Calculated properties

Cs3SO4F (No. 215) by r2SCAN meta-GGA (remark: doubtful) => hole mass (harmonic mean over directions) 2.922 m_e
Al2B4N3P3 (No. 21), uniaxial strain ∥ [100]: -1.5% by MN12-SX => calculated band gap 1.20 eV
LaPd2Si (No. 166) by PET-OMAD-S (machine-learned potential) => bulk modulus 98 GPa
RbCs2OCl (No. 127) by MACE-MPA-0+D3(BJ) (machine-learned potential) => volume 34.7 Å³ per atom
Hf4ZnGa (No. 97) by r2SCAN meta-GGA => density 12.09 g/cm³, mean distance to the nearest neighbour 2.759 Å, lattice constant a 6.787 Å, lattice constant c 5.063 Å, mean distance from the Zn site to its 10 nearest neighbours 2.804 Å
Li2O (Pnma), +2.4% biaxial strain in the (001) plane, other dimensions held by DFT (PBEsol) => calculated band gap 5.29 eV; vs experiment: unstrained Li2O (Fm-3m): optical gap 6.6 eV (optical absorption)
Cd3SnS2Se2 (No. 65) by DFT (PBEsol) => elastic Debye temperature 260.1 K
Sr4Au4Bi3Sb (P-43m) by DFT (PBEsol) => shear modulus (Hill average) 20.38 GPa, Young's modulus (Hill average) 54.21 GPa, highest zone-centre vibration of the computed cell 144.3 cm⁻¹, energy of mixing from SrAuBi and SrAuSb in the F-43m structure 1.156 meV/atom, Poisson's ratio (Hill average) 0.330, longitudinal speed of sound in a polycrystal 2.981 km/s
Na2CaSnSTe3 (Cm) by HSE06 hybrid DFT => calculated band gap 1.88 eV
thallous fluoride (No. 129), pressurized to 2 GPa by HSE06+BSE => refractive index at 589 nm with excitons 2.707; vs experiment: TlF (Pbcm) at ambient pressure: refractive index 2.055 (at 589 nm)
Ti2PtNiSi2 (No. 31) by r2SCAN meta-GGA => density 8.062 g/cm³, mean distance to the nearest neighbour 2.433 Å, lattice constant a 3.719 Å, lattice constant b 6.244 Å, lattice constant c 7.197 Å, mean distance from the Ni site to its 12 nearest neighbours 2.678 Å
Zr5MoSi4 (P4/m) by DFT-LDA => formation energy -0.90 eV per atom
Co7Al (No. 225) by DFT (PBEsol) => density of states within about 0.2 eV of the Fermi level 1.319 states/eV per atom, spin polarisation near the Fermi level -62.16 %, shear modulus (Hill average) 91.32 GPa, Young's modulus (Hill average) 240.9 GPa, elastic constant C11 285.4 GPa, elastic constant C12 190.0 GPa
MgIn2PbCl6 (No. 146) by HSE06 hybrid DFT => formation energy -1.29 eV per atom
Mg2ZnAsClI2 (Pm) by DFT (PBEsol) (remark: doubtful: the cell and its end members may not have kept one structure) => energy of mixing from Zn3AsClI2 and Mg3AsClI2 in the Pm structure -27.61 meV/atom
HfTiO4 (I41md), +1.2% uniaxial strain along [001] by r2SCAN meta-GGA => energy relative to the unstrained cell 2.037 meV/atom, uniaxial stress, positive in tension 4.704 GPa
TaAu (No. 67), pressurized to 10 GPa by r2SCAN meta-GGA => lattice constant a 3.773 Å, lattice constant b 4.169 Å, lattice constant c 8.533 Å, density 18.70 g/cm³, mean distance to the nearest neighbour 2.802 Å, shortest distance from Ta to its first shell of neighbours 2.802 Å
Ba4ZnO5 (No. 79) by DFT-LDA => calculated band gap 2.27 eV
Cs3H2F (No. 71), under biaxial strain of +1.5% in the (001) plane by r2SCAN meta-GGA => volume 30.8 Å³ per atom
Cd2Pb2ZnSe5 (R3m) by DFT (PBEsol) => electron effective mass 0.52 electron masses
NbNi2 (No. 63) by LDA (VWN) => calculated band gap 0.00 eV
Sc3Au2Rh (No. 123) by DFT (PBEsol) => density of states within about 0.2 eV of the Fermi level 0.769 states/eV per atom, shear modulus (Hill average) 36.47 GPa, Young's modulus (Hill average) 99.88 GPa, elastic constant C11 151.7 GPa, elastic constant C12 119.1 GPa, elastic constant C13 106.9 GPa
ScPdAu (No. 107) by PET-MAD-S 1.6 (machine-learned potential) => highest zone-centre vibration of the computed cell 239.0 cm⁻¹
aluminium antimonate (No. 65) by DFT-LDA => highest zone-centre vibration of the computed cell 790.9 cm⁻¹
BaAlZn2Ga2 (No. 164), constrained to the BaMgZn2Ga2 lattice by r2SCAN meta-GGA => mean distance to the nearest neighbour 2.759 Å, mean distance from the Al site to its 12 nearest neighbours 2.928 Å
zinc-blende MgSe (F-43m), at 1 GPa by r2SCAN meta-GGA => bulk modulus 54 GPa; vs experiment: MgSe (Fm-3m): bulk modulus 62.8 GPa (powder, energy-dispersive X-ray diffraction under pressure)
B1 calcium monoselenide, uniaxial strain ∥ [111]: +1.5% by DFT-LDA => energy relative to the unstrained cell 1.241 meV/atom, uniaxial stress, positive in tension 1.124 GPa
Hg3Zn3SeS3Te2 (Cm) by DFT (PBEsol) => bulk modulus 56 GPa
CuNiP (No. 216) by rSCAN => calculated band gap 0.00 eV
BaHfN2O8 (No. 12) by SevenNet-0+D3(BJ) (machine-learned potential) => lowest optical phonon at the zone centre (negative if imaginary) -36.82 cm⁻¹
KGaGe (P63/mmc) by r2SCAN meta-GGA => density 3.602 g/cm³, mean distance to the nearest neighbour 2.839 Å, lattice constant a 4.219 Å, lattice constant c 10.85 Å, mean distance from the Ge site to its 3 nearest neighbours 2.436 Å
V2Al (I4/mmm) by PET-MAD-S 1.6 (machine-learned potential) => volume 14.1 Å³ per atom